Computed values

Q: What does PBE0 give for MgTa2O6 [P42/mnm]?
A: The calculated band gap is 5.22 eV.
In experiments on it, the band gap is 4.28 eV (absorption edge in optical transmission).

Q: What does HSE06 give for Bi$_{24}$O$_{37}$ [P1, no. 1]?
A: The calculated band gap is 2.25 eV.